Calculated properties

evGW0@PBEsol predicts that LaAu2InO4 (lanthanum gold indium oxide) (C2/m) has a calculated smallest direct gap of 2.752 eV.

HSE06 gives LiAgAlInS4 (I-4) (shear strain of +1.5% between the [001] and [100] directions) a calculated smallest direct gap of 3.073 eV, a strain energy of 0.456 meV per atom and a shear stress τ of 0.440 GPa.

rev-vdW-DF2 gives C10H4Cl5NO2S (P-1) (-2% [001] uniaxial strain) a calculated smallest direct gap of 2.032 eV.

HSE06 predicts that Sr3Ca3As4N2 (P-62m) has a calculated smallest direct gap of 1.654 eV.

mTASK gives Lu2SSe2 (Immm) (+1% [001] uniaxial strain) a calculated smallest direct gap of 2.826 eV.

HSE06 gives a sheet of SnInSbTe4 a calculated smallest direct gap of 1.020 eV.

PBEsol+D3(BJ) gives C5H8BrIN2OTe (P-1) a calculated smallest direct gap of 1.910 eV.

DSH predicts that BaIn2O4 (barium indium oxide) (I4/mmm) (same cell size and shape as SrIn2O4) has a calculated smallest direct gap of 3.295 eV. As measured, unstrained BaIn2O4 (monoclinic, P21/c) has a band gap of 2.8 eV (powder, diffuse reflectance).

r2SCAN gives Pb4Hf3O10 (I4/mmm) (on the lattice of Ba4Hf3O10) a calculated smallest direct gap of 2.533 eV.

M11-L gives HgZnO2 (mercury zinc oxide) (R-3m) ((10-10) in-plane biaxial strain of -2.4%, no out-of-plane cell relaxation) a calculated smallest direct gap of 1.470 eV.

CAM-B3LYP predicts that CS2 (Cmce) (-2.4% (001) biaxial strain) has a calculated smallest direct gap of 7.101 eV and a median ħω of optical transitions of 8.447 eV.

HSE06 gives Mg4HfSiO8 (P3m1) a calculated smallest direct gap of 5.967 eV and a median ħω of optical transitions of 12.60 eV.